Simulation summary

Within DFT-r2SCAN, MoO₆Y₂ (P2/c, No. 13) (without spin polarization) is found to have a volume of 12.4 Å³ per atom. In experiments on MoO6Y2 (C2/c), the volume is 12.70 Å³/atom (diffraction).